Computed values

| crystal | space group | case | theory | remark | result | observed |
|---|---|---|---|---|---|---|
| Sb₂Te₃ | R3̄m | neutral tellurium vacancy (6-fold site), 35-atom cell | PBEsol+D3 | - | computed highest occupied to lowest unoccupied eigenvalue gap 0.000 eV | - |
| (001) Mn₂Fe₃ surface | Immm | 6.3 Å film | GGA-PBE | doubtful | γ_surf 2.95 J m⁻² | - |
| BPS₄ | I4̄ | - | PBEsol+D3(BJ) | - | computed maximum bandgap in the neighbourhood of the Fermi energy 2.420 eV; computed highest occupied to lowest unoccupied eigenvalue gap 2.420 eV | BPS4 (alloy, Ibam): band gap 3.3 eV (UV-vis-NIR spectroscopy) |
| MgAl | R3̄m | - | GGA-PBE | - | density of states within about 0.4 eV of the Fermi energy 0.425 states/eV per atom | - |
| HfTiGe₂Si₂ | C2 | - | PET-OMat-S (machine-learned potential) | - | lowest Γ-point phonon frequency excluding acoustic modes (imaginary reported as negative) 114.4 cm-1 | - |
| (010) SiGe₂N₄ surface | P2₁/m | 4.5 Å film | GGA-PBEsol | - | γ_surf 2.48 J m⁻² | - |
| Sn3GeO8 | I-42m | - | GGA-PBE | - | formation energy per atom -1.47 eV/atom | - |
| hcp Fe | - | - | MEAM (force field) | - | volume 11.8 Å3/atom | Fe (Im-3m): volume 11.64 Å³/atom (10 K, diffraction) |
| Ni₇Ag | Fm3̄m | - | GGA-PBEsol | - | formation energy per atom 0.14 eV/atom | - |
| (010) Nb₃CN₂ surface | Immm | 4.4 Å film | GGA-PBE | - | average nearest-neighbor distance 2.148 angstrom; film thickness (nucleus to nucleus) 2.656 angstrom; separation of the closest pair of atoms 2.121 angstrom | - |
| Pb2SSe | P4/mmm | (110) surface, 6.0 Å film | GGA-PBEsol | - | E_vac − E_VBM 4.39 eV | - |
| (100) GaIn₂NAs₂ surface | I4̄m2 | 4.0 Å film | GGA-PBE | - | computed E_gap 0.25 eV | - |
| ZrSSe | P3̄m1 | free-standing 2D crystal, 3 layers | PBE+D3(BJ) | - | average nearest-neighbor distance 2.600 angstrom; distance between the outermost atomic planes 14.84 angstrom; average layer spacing d_avg 5.894 angstrom | - |
| InGaAl₂N₄ | P3m1 | gallium-site magnesium, 1 in 4 | GGA-PBEsol | - | unit-cell edge length a 3.226 angstrom; unit-cell parameter c 10.62 angstrom; avg. dopant–NN distance (4 neighbors) 2.049 angstrom; relative variation of the volume per atom 0.675 % | - |
| orthorhombic La₂Ti₂O₇ | Cmc2₁ | lanthanum-site yttrium (12-fold site), 1 in 8 | GGA-PBEsol | - | substitution energy E_sub -0.21 eV | - |
| Si₂GeC | P4̄m2 | - | GGA-PBEsol | doubtful: the cell and its end members may not have kept one structure | energy relative to the composition-weighted average of SiC and SiGe in their F4̄3m forms 406.1 meV/atom | - |